Simulation summary

PBE run on K2MgMn4Sn3 [I4/mmm] finished: V/N = 24.8 Å^3/atom
GFN1-xTB (tight binding) run on SnGe [Pmm2], uniaxial [010] strain of -2% finished: E(ε) − E(0) = 1.935 meV atom⁻¹, longitudinal stress in uniaxial tension (+) or compression (−) = -1.169 GPa
HSE06 run on Li3ScGa2S6, 2D sheet, fixed Li3AlGa2S6 cell finished: electron affinity χ = 3.90 eV
PW91 run on GaP (remark: without LO-TO splitting) finished: highest phonon wavenumber at q = 0 (without LO–TO splitting) = 344 1/cm [expt.: highest zone-centre phonon = 367.3 cm⁻¹ (zinc blende, 300 K, Raman scattering)]
rev-vdW-DF2 run on AgAlTe2 [I-42d] finished: directionally averaged hole effective mass (harmonic mean) = 0.241 m0
PBE run on Na4PNBr2 [P3m1] finished: ΔEf = -0.84 eV per atom
optB86b-vdW run on half-Heusler HfNiSi, uniaxial [001] strain of +2.25% finished: lowest optical phonon frequency at Γ (imaginary shown as negative) = 232.2 1/cm
WC run on wurtzite SiGe (remark: doubtful: it includes the strain energy of another functional's geometry) finished: ΔEf = 0.03 eV per atom
PBEsol run on Ti3Ag [Pm-3m], -1% (001) biaxial strain (remark: doubtful: differences from other cells or methods may come from unequal k-meshes, smearings or other settings) finished: net magnetization = 0.00 μB per atom
PBE run on Ta2ZnSn [Pmmm], -0.8% biaxial strain in the (001) plane (remark: without LO-TO splitting) finished: highest phonon wavenumber at q = 0 (without LO–TO splitting) = 198 1/cm
PBEsol run on Sr2TiNbO6 [P4/mmm], +1.6% (110) biaxial strain finished: lattice parameter a = 5.614 Å, c lattice constant = 4.031 Å, ρ = 5.386 g cm⁻³, average nearest-neighbor distance = 2.149 Å, distance from strontium to the closest atom in its first coordination shell = 2.807 Å, longest Sr–neighbour distance in the first coordination sphere = 2.846 Å
BLYP run on cuprite (Cu2O), -1.5% (001) biaxial strain finished: E(ε) − E(0) = 1.165 meV atom⁻¹, ⟨σ∥⟩ (tension positive) = -0.874 GPa
HSEsol run on SnSi5Ge6 [P-4m2] finished: calculated lowest direct band-gap energy E_dir = 0.809 eV
LDA run on Sn4S2TeSe [Pm] finished: directionally averaged hole effective mass (harmonic mean) = 0.909 m0
SCAN run on ScAlO3 [R3c], uniaxial [1-100] strain of -1% finished: calculated bandgap = 5.32 eV
PBEsol run on tetragonal BaTiO3, -0.5% (100) biaxial strain (remark: without LO-TO splitting) finished: highest phonon wavenumber at q = 0 (without LO–TO splitting) = 514 1/cm [expt.: unstrained BaTiO3 (P4mm): highest zone-centre phonon = 515 cm⁻¹ (single crystal, Raman)]